Simulation summary

compound  symmetry  system  method  result  observed
N1 O1 Ti2  P6̄2m  superlattice with 2/2 periodicity  DFT-PBEsol  atomic volume 10.2 Å³/atom  -
MnNi2Pd2Cu3  P4mm  1 + 1 superlattice  DFT (LDA)  N(E) within ~0.4 eV of E_F 0.876 states/eV per atom; spin polarization around the Fermi energy 17.19 %; maximum site-projected spin moment 2.884 μB  -
MoCoRhAl3  Pmma  2 + 2 superlattice  DFT-PBEsol  heat of formation -0.55 eV/atom  -
wurtzite cadmium(II) telluride  -  -  Stillinger-Weber (force field)  atomic volume 34.0 Å³/atom  CdTe (F-43m): volume 34.01 Å³/atom (diffraction)